Calculated properties

compound, space group, system, functional, result, measured
Mg3SSe2, "Immm, No. 71", -, r²SCAN, lattice constant a 3.797 Å; lattice constant b 5.380 Å; lattice constant c 11.41 Å; density 3.746 g/cm³; mean distance to the nearest neighbour 2.655 Å, -
ZrNi5, "Cmmm, No. 65", +1.6% uniaxial strain along [010], r²SCAN, lattice constant a 3.643 Å; lattice constant b 10.88 Å; lattice constant c 3.655 Å; density 8.816 g/cm³; mean distance to the nearest neighbour 2.494 Å; shortest distance from Zr to its first shell of neighbours 2.580 Å, -
InGaSSe2, "Cc, No. 9", -, r²SCAN, lattice constant a 6.909 Å; lattice constant b 11.85 Å; lattice constant c 6.891 Å; density 4.687 g/cm³; mean distance to the nearest neighbour 2.345 Å; β of the conventional cell 109.8 °, -
Cu2HgGeS2Te2, Fmm2, +0.8% biaxial strain in the (010) plane, r²SCAN, lattice constant a 8.351 Å; lattice constant b 8.290 Å; lattice constant c 11.29 Å; density 6.114 g/cm³; mean distance to the nearest neighbour 2.432 Å; shortest distance from Cu to its first shell of neighbours 2.328 Å, -
tungsten telluride (WTe2), "R3m, No. 160", -, r2SCAN+rVV10, lattice constant a 3.543 Å; lattice constant c 21.45 Å; density 9.382 g/cm³; mean distance to the nearest neighbour 2.723 Å; mean distance from Te to its 3 nearest neighbours 2.723 Å, "WTe2 (orthorhombic, Pmn21): density = 9.43 g/cm³ (298 K)"
HfPd2In, "Fm-3m, No. 225", -, r²SCAN, lattice constant a 6.545 Å; density 11.99 g/cm³; mean distance to the nearest neighbour 2.834 Å, "a = 6.534 Å (polycrystal, powder X-ray diffraction)"
Sc2AlF9, P-3m1, -0.8% biaxial strain in the (0001) plane, r²SCAN, lattice constant a 5.441 Å; lattice constant c 6.818 Å; density 2.735 g/cm³; mean distance to the nearest neighbour 1.885 Å; shortest distance from F to its first shell of neighbours 1.804 Å; longest distance from F to its first shell of neighbours 2.016 Å, -
Cr3N, "P6_322, No. 182", -1.5% biaxial strain in the (0001) plane, r²SCAN, lattice constant a 4.563 Å; lattice constant c 4.366 Å; density 7.171 g/cm³; mean distance to the nearest neighbour 1.894 Å; shortest distance from Cr to its first shell of neighbours 1.894 Å; longest distance from Cr to its first shell of neighbours 1.894 Å, -
ordered Sn0.25Ge0.75, "P3m1, No. 156", -2% uniaxial strain along [11-20], r²SCAN, lattice constant a 4.159 Å; lattice constant c 6.897 Å; density 5.483 g/cm³; mean distance to the nearest neighbour 2.504 Å; shortest distance from Sn to its first shell of neighbours 2.580 Å; longest distance from Sn to its first shell of neighbours 2.658 Å, -
MoRu2Ni, "P4/mmm, No. 123", -, r²SCAN, lattice constant a 3.807 Å; lattice constant c 3.650 Å; density 11.20 g/cm³; mean distance to the nearest neighbour 2.637 Å, -
Sc2PbSnO6, "R3, No. 146", -, HSE, lattice constant a 5.531 Å; lattice constant c 14.73 Å; density 6.533 g/cm³; mean distance to the nearest neighbour 2.093 Å; shortest distance from Sn to its first shell of neighbours 2.067 Å; longest distance from Sn to its first shell of neighbours 2.113 Å, -
Mg3ZnTe4, P-43m, +3% biaxial strain in the (111) plane, r²SCAN, lattice constant a 6.463 Å; density 3.998 g/cm³; mean distance to the nearest neighbour 2.740 Å; shortest distance from Te to its first shell of neighbours 2.677 Å; longest distance from Te to its first shell of neighbours 2.841 Å; strain normal to the (111) plane -2.195 %, -
B2NAs, "P-4m2, No. 115", at 5 GPa, r²SCAN, lattice constant a 2.966 Å; lattice constant c 4.251 Å; density 4.908 g/cm³; mean distance to the nearest neighbour 1.769 Å; shortest distance from B to its first shell of neighbours 1.703 Å; longest distance from B to its first shell of neighbours 1.703 Å, -
Cs3RbAu2Sb2, "Pm, No. 6", -, r²SCAN, lattice constant a 6.688 Å; lattice constant b 7.247 Å; lattice constant c 7.363 Å; density 5.596 g/cm³; mean distance to the nearest neighbour 3.168 Å; β of the conventional cell 111.1 °, -
PdMg, "R-3m, No. 166", -, GGA-PBEsol, lattice constant a 4.447 Å; lattice constant c 5.439 Å; density 6.993 g/cm³; mean distance to the nearest neighbour 2.719 Å; mean distance from Mg to its 8 nearest neighbours 2.722 Å, -
Zr4Sn2CN, P-3m1, -, r²SCAN, lattice constant a 3.342 Å; lattice constant c 14.62 Å; density 7.377 g/cm³; mean distance to the nearest neighbour 2.493 Å, -
AgAl2O3I, "Cm, No. 8", -, r²SCAN, lattice constant a 10.74 Å; lattice constant b 3.266 Å; lattice constant c 6.487 Å; density 4.993 g/cm³; mean distance to the nearest neighbour 1.987 Å; β of the conventional cell 100.1 °, -
Ti6Mn3TlIn2, "Cmmm, No. 65", -, r²SCAN, lattice constant a 4.346 Å; lattice constant b 13.04 Å; lattice constant c 6.789 Å; density 7.649 g/cm³; mean distance to the nearest neighbour 2.667 Å, -
Cs2PdF6, "Fm-3m, No. 225", -, r²SCAN, lattice constant a 8.985 Å; density 4.452 g/cm³; mean distance to the nearest neighbour 2.207 Å, a = 9.01 Å (cubic)
3R-tungsten(IV) selenide, -, +1% biaxial strain in the (0001) plane, rev-vdW-DF2, lattice constant a 3.334 Å; lattice constant c 19.51 Å; density 9.062 g/cm³; mean distance to the nearest neighbour 2.545 Å; shortest distance from Se to its first shell of neighbours 2.544 Å; longest distance from Se to its first shell of neighbours 2.545 Å, "unstrained WSe2 (hexagonal, P63/mmc): density = 9.2 g/cm³ (298 K)"
pyrochlore lutetium dititanate, -, -, r²SCAN, lattice constant a 9.999 Å; density 7.410 g/cm³; mean distance to the nearest neighbour 2.008 Å; shortest distance from Ti to its first shell of neighbours 1.949 Å; longest distance from Ti to its first shell of neighbours 1.949 Å, "a = 10.019 Å (cubic pyrochlore), density = 7290 kg/m³"
Ba2CaZn3O3S3, "R3, No. 146", -3% biaxial strain in the (0001) plane, r²SCAN, lattice constant a 6.609 Å; lattice constant c 18.26 Å; density 4.723 g/cm³; mean distance to the nearest neighbour 2.139 Å; shortest distance from Ba to its first shell of neighbours 2.491 Å; longest distance from Ba to its first shell of neighbours 2.499 Å, -
BeMn3Te4, "Cm, No. 8", -, GGA-PBEsol, lattice constant a 7.092 Å; lattice constant b 4.207 Å; lattice constant c 14.44 Å; density 5.273 g/cm³; mean distance to the nearest neighbour 2.561 Å; β of the conventional cell 90.15 °, -
K2Li4LaAcAs4, "C2/m, No. 12", -, r²SCAN, lattice constant a 19.08 Å; lattice constant b 4.491 Å; lattice constant c 7.785 Å; density 4.207 g/cm³; mean distance to the nearest neighbour 2.822 Å; β of the conventional cell 114.1 °, -